Simulation summary

compound	space group	case	functional	remark	result	lab value
Sn₄Ge₃	C2/m	at 8 GPa	GGA-PBE	-	volume 22.5 Å³/atom	-
MoRuN₂	Pnnm	-	GGA-PBEsol	-	density of states within about 0.2 eV of the Fermi level 0.773 states/eV per atom	-
ZnH2O2	-	sheet	GGA-PBE	-	height between the outermost atoms 4.004 Å; lattice constant a 3.237 Å; mean distance from the Zn site to its 6 nearest neighbours 2.135 Å	-
spinel Si₃N₄	-	-	PET-OMat-S (machine-learned potential)	-	volume 8.4 Å³/atom	Si3N4 (P63/m): volume 10.39 Å³/atom (200 K, diffraction)
AlAsO4	I-4	-	MACE-MPA-0 (machine-learned potential)	-	bulk modulus 22 GPa	AlAsO4 (low-quartz type, P3121): bulk modulus 36 GPa (single crystal, single-crystal X-ray diffraction in diamond-anvil cell)
NbTaC2	P4/mmm	on the lattice of ZrTaC2	GGA-PBEsol	-	elastic constant C13 101.3 GPa; elastic constant C33 557.3 GPa; elastic constant C44 162.4 GPa; Poisson's ratio (Hill average) 0.196; longitudinal speed of sound in a polycrystal 6.898 km/s; transverse speed of sound in a polycrystal 4.242 km/s	-
Cd2Hg2S3Se	P3m1	-	Stillinger-Weber (force field)	without LO-TO splitting	highest zone-center phonon 367 cm-1	-
H₂SeO₄	P2₁2₁2₁	+0.5% uniaxial strain along [010]	LDA	doubtful	hole mass (harmonic mean over directions) 4.386 m_e	-